Task: estimate the DFT (PBEsol) result for Ga4HgP4Se (#160) (biaxial ε∥ = +0.75%, (0001) plane).
Answer: frequency of the lowest Γ-point optical mode (negative values denote imaginary frequencies) 23.70 cm-1

In the lab, unstrained TiMgO3 (R-3) shows a highest zone-centre phonon of 714 cm⁻¹ (powder, 293 K, Raman spectroscopy).
Task: estimate the r2SCAN meta-GGA result for TiMgO3 (#62) (in the MgSiO3 lattice) (remark: without LO-TO splitting).
Answer: ω_max(Γ) 970 cm-1

Q: What does AM05 give for Heusler ScPd2Sn (Fm-3m)?
A: The electronic density of states near the Fermi level (within about 0.2 eV) is 0.471 states/eV per atom and the average Fermi velocity is 4.971 10⁵ m/s.

Q: What does r2SCAN+SOC give for SnMgSe2 (#166) (pressurized to 2 GPa)?
A: The volume per atom is 23.3 A^3/atom.